When rhombohedral ordered In0.75Ga0.25Sb (space group R3m) is calculated with PET-OMat-S (machine-learned potential), the C44 is 15.90 GPa, the Poisson's ratio νH in the Hill approximation is 0.296, the empirically estimated Vickers hardness is 2.733 GPa, the polycrystalline longitudinal sound velocity is 3.418 km s⁻¹, the vt (polycrystal) is 1.839 km s⁻¹ and the Debye temperature from elastic wave velocities is 186.9 K.
We ran rSCAN on copper (Cu) and found that its average DOS within approximately ±0.2 eV of the Fermi level is 0.280 states/eV per atom and its mean magnitude of the group velocity on the Fermi surface is 11.61 10⁵ m/s.
We ran SevenNet-0 (machine-learned potential) on trigonal CuO3Zn2 (space group P3m1) (remark: without LO-TO splitting) and found that its ω_max(Γ) is 518 cm⁻¹.
We ran DFT-PBEsol on tetragonal Na2OSb2Ti2 (space group I4/mmm) ((001)-plane biaxial strain: -2.4%) and found that its average DOS within approximately ±0.2 eV of the Fermi level is 0.528 states/eV per atom and its maximum local spin moment is 0.000 μB.
When cubic ordered In0.75Ga0.25Bi (space group P-43m) is calculated with PET-OMat-S (machine-learned potential), the polycrystalline longitudinal sound velocity is 2.691 km s⁻¹, the vt (polycrystal) is 1.393 km s⁻¹ and the Debye temperature from elastic wave velocities is 137.2 K.
When monoclinic NbReSi4 (space group C2/m) is calculated with PET-OMAD-S (machine-learned potential), the formation energy from the elements is -0.51 eV per atom.
When trigonal Al3As2Ga3N3P (space group P31m) is calculated with DFT-PBEsol, the formation energy from the elements is -0.31 eV per atom.
When bayerite H3AlO3 (space group P21/c) (-3% biaxial strain in the (100) plane, other dimensions held) is calculated with PBE+D3(BJ), the harmonic average of the effective mass of holes over crystal directions is 1.311 m0, the E_strained − E_unstrained is 10.84 meV per atom and the average in-plane normal stress (+ tensile, − compressive) is -7.790 GPa.
When NiCuSi4 (space group P4/mmm) (at 6 GPa) is calculated with DFT-PBE, the lattice constant a is 3.810 Å, the length of lattice vector c is 5.694 Å, the D_calc is 4.713 g cm⁻³, the mean nearest-neighbour distance is 2.357 Å and the ⟨d⟩ from the Cu site to its 8 NNs is 2.410 Å.
When tetragonal C2HfNb (space group P4/mmm) is calculated with DFT-PBEsol, the bulk elastic modulus is 288 GPa.
When orthorhombic AsO5Ta (space group Pnma) is calculated with DFT-PBE, the d_max from Ta to its first coordination shell is 2.038 Å.
When Sr5Cd4Al (space group P4/mmm) is calculated with PBE+rVV10L, the average DOS within approximately ±0.2 eV of the Fermi level is 0.691 states/eV per atom.
When rhombohedral Co8MoNb2Ta (space group R3m) is calculated with DFT-PBEsol, the formation energy from the elements is -0.17 eV per atom.
In the lab, unstrained Si (Fd-3m) shows a volume of 20.02 Å³/atom (298 K, diffraction). When open-framework silicon (Si24) ((100)-plane biaxial strain: -1.5%) is calculated with spline MEAM (force field), the average volume per atom is 20.6 Å^3/atom.
We ran MACE-MPA-0+D3(BJ) (machine-learned potential) on tetragonal Ag2HgSiTe4 (space group I-42m) and found that its C44 is 15.09 GPa, its Poisson's ratio νH in the Hill approximation is 0.388, its polycrystalline longitudinal sound velocity is 2.968 km s⁻¹, its vt (polycrystal) is 1.271 km s⁻¹ and its Debye temperature from elastic wave velocities is 136.0 K.
We ran SevenNet-0 (machine-learned potential) on monoclinic ordered Mg0.25Hg0.75S0.75Se0.25 (space group Pm) and found that its average volume per atom is 27.0 Å^3/atom.